Task: estimate the DFT-LDA result for ordered Sc0.75In0.25N [Pm-3m].
Answer: bulk modulus 219 GPa

Task: estimate the PET-OMAD-S (machine-learned potential) result for Cd1 Hg1 S8 Zn6 [P3m1].
Answer: bulk modulus 70 GPa

Task: estimate the PET-MAD-S 1.6 (machine-learned potential) result for F6 Na1 Ti1 Tl1 [F-43m].
Answer: bulk modulus 33 GPa

Task: estimate the MACE-MPA-0 (machine-learned potential) result for ordered SnSe1.5S0.5 [R-3m].
Answer: bulk modulus 35 GPa

Q: What does GGA-PBEsol give for ordered AlAs0.875Sb0.125 [Pmm2]?
A: The bulk modulus is 69 GPa.

Q: What does GGA-PBE give for Al1 Ga2 N1 P2 [Imm2]?
A: The bulk modulus is 99 GPa.

Q: What does SevenNet-l3i5 (machine-learned potential) give for LaTaO4 [Cmmm]?
A: The bulk modulus is 151 GPa.

Q: What does MACE-MPA-0 (machine-learned potential) give for Al6 As6 Bi1 Ga1 [R3m]?
A: The bulk modulus is 71 GPa.

Q: What does GGA-PBEsol give for wurtzite GaSb?
A: The bulk modulus is 51 GPa.
Measurements on GaSb (4-coordinated, F-43m) find a bulk modulus of 56.1 GPa.

Task: estimate the SevenNet-l3i5 (machine-learned potential) result for Ru [Fm-3m].
Answer: bulk modulus 319 GPa
As measured, Ru (hcp, P63/mmc) has a bulk modulus of 319.1 GPa (powder, 300 K, XRD compression curve to 151 GPa).

Task: estimate the DFT-LDA result for P4 Sn3 [P6_3/m].
Answer: bulk modulus 45 GPa

Task: estimate the PET-OMat-S (machine-learned potential) result for ZnPbPSb [Pmm2].
Answer: bulk modulus 45 GPa